DFT results

β-OPb (Pbcm) / PET-OMAD-S+D3(BJ) (machine-learned potential) / average volume per atom: 17.7 A^3/atom; vs experimental value: volume = 19.08 Å³/atom (diffraction)
ordered Ga0.75Al0.25P0.25Sb0.75 (R3m), biaxially strained by -0.5% in the (0001) plane / LDA / density of states within about 0.2 eV of the Fermi energy: 0.043 states/eV per atom